Calculated properties

According to r2SCAN+D3(BJ), cubic lanthanum(III) oxide (remark: without LO-TO splitting) has a top optical phonon of 518 cm-1. As measured, La2O3 (P-3m1) has a highest zone-centre phonon of 408 cm⁻¹ (single crystal, Raman spectroscopy).

According to PET-OMat-S (machine-learned potential), thallium antimony ditelluride (space group R-3m, no. 166) has an energy of formation of -0.23 eV/atom.

At the PET-OMat-S (machine-learned potential) level, TlBGaAl2As5 (space group R3m) (remark: without LO-TO splitting) shows a top optical phonon of 595 cm-1.

At the PBE level, fluorite-type cobalt disilicide (space group Fm-3m, no. 225) (+1.6% biaxial strain in the (001) plane) shows a density of states within about 0.2 eV of the Fermi level of 0.345 states/eV per atom and a mean Fermi velocity of 7.343 10⁵ m/s.

According to PBEsol, silver bismuth diselenide (space group R-3m, no. 166) has a volume of 31.7 Å³/atom. Experimentally, AgBiSe2 (P-3m1) has a volume of 24.80 Å³/atom (diffraction).

According to r2SCAN, Ba2O6TiZr (space group P4/mmm, no. 123) has a mean electron mass of 0.67 m_e.

According to PBE, Zn3PbSn2P6 (space group P-4m2) (-2.4% biaxial strain in the (100) plane) has a lattice constant c of 16.68 Å, a density of 4.993 g/cm³, a mean distance to the nearest neighbour of 2.413 Å, a shortest distance from Pb to its first shell of neighbours of 2.594 Å, a longest distance from Pb to its first shell of neighbours of 2.611 Å and a strain normal to the (100) plane of 1.641 %.

According to PBE+D3(BJ), MoSe2Te2W (space group P3m1, no. 156) (at 1 GPa) has a volume of 21.5 Å³/atom.